Computed values

| Formula | Symmetry | System | measured | Functional | Result |
|---|---|---|---|---|---|
| SbSBr | C2/m, #12 | - | - | derived from a calculation of effective masses (r2SCAN on HSE06+D3's structure, without spin-orbit coupling) | limited electron density-of-states effective mass (r2SCAN) 0.47 m_e |
| Ge3Se2Br2 | Cm, #8 | - | - | r2SCAN+rVV10 | mass density 4.95 g/cm³; decomposition energy (negative if stable) 54 meV per atom; E_coh 3.26 eV/atom |
| ordered Cs0.5Rb0.5Br2.5Cl0.5 | R3m, #160 | - | - | r2SCAN+rVV10 | mass density 4.03 g/cm³; decomposition energy (negative if stable) 22 meV per atom; E_coh 2.41 eV/atom |
| Li2BiInS4 | Imma, #74 | - | - | r²SCAN | electronic part of the relative permittivity (εel) 7.38; min. optical phonon freq. 50 cm^-1; highest zone-centre vibrational frequency including the LO shift 329 cm^-1; largest principal refractive index 2.78; mean Born dynamical charge on In 3.51 e |
| LiLaTiO4 | P4/nmm, #129 | - | - | r²SCAN | net magnetic moment μ 0.00 Bohr magnetons per atom |
| BaSrTa2O7 | Immm, #71 | - | - | r2SCAN+rVV10 | E_f -3.38 eV/atom |
| LaPdH3 | Pm-3m, #221 | - | - | r²SCAN | mass density 7.28 g/cm³; decomposition energy (negative if stable) 66 meV per atom; E_coh 3.57 eV/atom; DOS at EF 0.28 per eV per atom |
| InTe | R3m, #160 | - | InTe (I4/mcm): density 6.29 g/cm³ (298 K) | r2SCAN+rVV10 | mass density 5.63 g/cm³; decomposition energy (negative if stable) -41 meV per atom; E_coh 3.01 eV/atom |
| PbMgGe2O6 | C2/c, #15 | - | - | r²SCAN | mass density 6.14 g/cm³; decomposition energy (negative if stable) 6 meV per atom; E_coh 4.93 eV/atom |
| HoPd6Ge3 | P-6m2, #187 | - | - | a learned potential, quasi-harmonic to first order, on a structure that the potential relaxed and DFT didn't | coefficient of linear thermal expansion parallel to c at room temperature (machine learning force field) 12.9 ppm/K |
| K2AuP | Cmcm, #63 | - | - | DD-r2SCANH with spin-orbit coupling | calculated band gap 1.76 eV |
| L12 ScPt3 | Pm-3m | - | - | r²SCAN | mass density 16.63 g/cm³; decomposition energy (negative if stable) -134 meV per atom; E_coh 6.39 eV/atom; DOS at EF 0.73 per eV per atom |
| Ni2PtGe | I4/mcm, #140 | - | - | GGA-PBE | mass density 12.32 g/cm³; decomposition energy (negative if stable) -1 meV per atom; E_coh 5.00 eV/atom; DOS at EF 0.35 per eV per atom |
| Bi2O2Se | P-3 | - | Bi2O2Se (I4/mmm): formation enthalpy -438 kJ/mol (give or take 0.035, at 298 K, from decomposition pressures) | r²SCAN | E_f -1.01 eV/atom |
| K2HfP2 | Ibam | - | - | r2SCAN+rVV10 | orientation-averaged dn/dp 21.96 10⁻³ per GPa; stress-optical constant C_max 70.2 per TPa; max. AOFM for longitudinal acoustic waves 54.44 10⁻¹⁵ s³/kg; max. Brillouin FOM (n⁷p²/ρv) 1697 10⁻⁹ m² s/kg |
| ZnGa2Se4 | P-42c, #112 | - | - | the Wannier-Mott model (on r2SCAN's masses and permittivity) | exciton Bohr radius (Wannier-Mott model) 30.6 Å; excitonic binding energy EB from the Mott–Wannier model 0.035 eV |
| ordered Cs0.5Rb0.5BF4 | R-3m, #166 | - | - | r²SCAN | net magnetic moment μ 0.00 Bohr magnetons per atom |
| CaMg2Sb2 | P-3m1, #164 | - | - | r2SCAN, averaged at 300 K | average effective mass of holes 0.32 m_e |
| K2PdC2 | P-3m1, #164 | - | - | r2SCAN+rVV10 | mass density 2.97 g/cm³; decomposition energy (negative if stable) -14 meV per atom; E_coh 4.38 eV/atom |
| PaO(IO4) | Pna2_1, #33 | - | - | GGA-PBEsol | E_f -1.97 eV/atom |
| cristobalite-type BPO4 | I-4, #82 | temperature: 300 | - | Boltzmann equation in PET-MAD, on a structure that the potential relaxed and DFT didn't | ratio of coherences' conductivity κC to total lattice thermal conductivity at room temperature (Boltzmann equation, machine-learned force field) 0.0 %; four-phonon scattering fraction for heat-carrying phonons at room temperature (BTE, MLIP) 8 %; phonon mean free path at 50% cumulative lattice thermal conductivity at room temperature (BTE, machine-learning potential) 44.1 nm |
| LaIrSiN | P4/nmm, #129 | - | - | r²SCAN | majority-minus-minority spin polarisation of the current 0.0 % |
| AgScSe2 | R-3m, #166 | - | AgScSe2 (orthorhombic, AgErSe2 type, P212121): density 5.33 g/cm³ (X-ray density) | r2SCAN+rVV10 | mass density 5.94 g/cm³; decomposition energy (negative if stable) 38 meV per atom; E_coh 4.43 eV/atom |
| Mg5GeSb2 | R-3m, #166 | - | - | r2SCAN+rVV10 | electron DOS mass 0.48 m_e; smallest principal value of the conduction-band effective mass tensor 0.19 m_e; effective electron mass mn* in the direction of largest mass 0.21 m_e; energy separation to the next conduction band at the CBM 0.35 eV; DOS effective mass md* for holes 0.50 m_e; hole effective mass in the lightest direction 0.12 m_e |